compound, space group, case, measured, theory, remark, calculated band gap [eV]
SnGe5N8, Pm, +5.4% shear strain between [001] and [010], -, B3LYP, -, 3.41
ordered Hf0.6Zr0.4N, R-3m, under 8 GPa pressure, -, PBEsol, -, 0.00
AlTaO4, P-4m2, -, -, HSE06, -, 4.62
Al3PAs2, I-4m2, -, -, HSE06, -, 2.14
ordered LiTa0.5Nb0.5O3, R-3, -, -, PBEsol, -, 2.85
ordered Na3OBr0.5I0.5, P4/mmm, -, -, LDA, -, 1.78
ordered Ge0.0625Si0.9375, Amm2, (010) in-plane biaxial strain of -2.4%, -, LDA, doubtful: so small a gap may close between the k-points, 0.05
ordered In0.4Al0.6As0.8Sb0.2, R3m, -, -, PBE0, -, 1.84
MgCdZn2O4, P3m1, +2% biaxial strain in the (11-20) plane, -, r²SCAN0, -, 2.93
HfSi3C2Ge2, P3m1, cell parameters taken from PbSi3C2Ge2, -, PBEsol, -, 0.00
ZnTe, P6422, -, ZnTe (F-43m): band gap = 2.26 eV (bulk), GLLB-SC, -, 0.91
Na2PtC2, P-3m1, -, -, HSE06@PBE, -, 1.02
PbSi5N8, R-3m, -, -, r2SCAN, -, 1.48
PtCu3, C2/m, "[100], [010] shear strain component = +4.5%", "unstrained PtCu3 (disordered fcc (A1), Fm-3m): band gap = 0 eV (metallic, no gap)", PBE, -, 0.00
orthorhombic ZnGeN2, Pna21, -, band gap = 3.42 eV (powder), r2SCAN, -, 2.10
Mg3Ti2O7, Cmc21, +2.4% biaxial strain in the (001) plane, -, PBEsol, -, 2.88
hexagonal ReB2, -, under 2 GPa pressure, -, LDA, -, 0.00
wurtzite AlSb, P63mc, -, "AlSb (sphalerite, F-43m): band gap = 1.6 eV (298 K)", GW (G0W0@PBEsol), -, 1.64
Pb2HgZnS4, Cm, on the lattice of Cd2HgZnS4, -, PBE0, -, 1.80
Sn2Re2S7Se, P3m1, +2% biaxial strain in the (0001) plane, -, vdW-DF-C09, -, 0.00
LaB6, Pm-3m, +0.75% uniaxial strain along [001], -, r2SCAN, -, 0.00
In2GaAl3P3As3, Cm, -, -, r2SCAN, -, 1.75
ordered Hf0.5Zr0.5O2, P-4m2, -, -, GW (G0W0@PBE), -, 5.83
ordered InSe0.75S0.25, R3m, -, -, LDA, -, 0.00